As measured, V3Si (Pm-3n) has a volume of 13.15 Å³/atom (diffraction). MACE-MPA-0 (a learned potential that was trained on PBE), at its own relaxed structure and not DFT's gives A15 V3Si in Pm-3n a volume per atom of 12.7 Å^3/atom. In the lab, Ca5(PO4)3F (P63/m) shows a volume of 12.52 Å³/atom (diffraction). revPBE gives Ca5(PO4)3F in P63/m a volume per atom of 13.3 Å^3/atom. r2SCAN0 predicts that LiSrAlF6 in P-31c has a volume per atom of 12.5 Å^3/atom. Measurements on Te3 Tl2 (Cc) find a volume of 32.91 Å³/atom (diffraction). OFR2 predicts that Te3 Tl2 in Cc has a volume per atom of 34.4 Å^3/atom. In experiments on NaSbS2 (P-1), the volume is 23.95 Å³/atom (diffraction). OFR2 predicts that monoclinic NaSbS2 has a volume per atom of 23.4 Å^3/atom. Experiment gives Y3Ga5O12 (Ia-3d) a volume of 11.55 Å³/atom (diffraction). DFT (r2SCAN) predicts that Y3Ga5O12 garnet has a volume per atom of 11.6 Å^3/atom. Experimentally, Mn1 O4 Pb2 (P-421c) has a volume of 14.98 Å³/atom (diffraction). optB86b-vdW gives Mn1 O4 Pb2 in P-42_1c a volume per atom of 15.1 Å^3/atom. r2SCAN+U predicts that Li3NiCoMnO6 in C2 has a volume per atom of 8.4 Å^3/atom.